Simulation summary

LDA run on Zr2Ga in P6_3/mmc, #194, (10-10) face, 16.7 Å thin film finished: work function φ = 3.92 eV
PBEsol run on Pt7AlGe2 in I4/mmm, #139 finished: lowest optical phonon frequency at Γ (imaginary shown as negative) = 62.20 1/cm
r2SCAN run on Sr2Cu3O5 in Cmmm, #65, Co_Cu (site 1 of 2), site fraction 1/12 finished: largest local spin magnetic moment μ_spin = 2.350 μB
PBEsol run on sodium peroxide (NaO) in Cmce, #64 finished: V/N = 12.9 Å3/atom; vs expt.: NaO (P-62m): volume 12.48 Å³/atom (diffraction)
HSE03 run on La2RhAu3Zn4 in P-4m2, #115 finished: N(E) within ~0.4 eV of E_F = 0.512 states/eV per atom
r2SCAN+SOC run on Cs2ZnSnTe4 in I-42m, #121, (1 0 0) face, 18.0 Å thin film finished: CBM depth below vacuum = 3.89 eV
r2SCAN+SOC run on LaCuO3 in R-3c, Hf substituting for Cu, 1 in 8 (remark: doubtful: it includes the strain energy of another functional's geometry) finished: substitution energy E_sub = -8.25 eV
MACE-MPA-0 (machine-learned potential) run on YNbSi in P4/nmm, #129, (1 0 0) face, 9.9 Å thin film finished: surface energy σ = 1.59 J m-2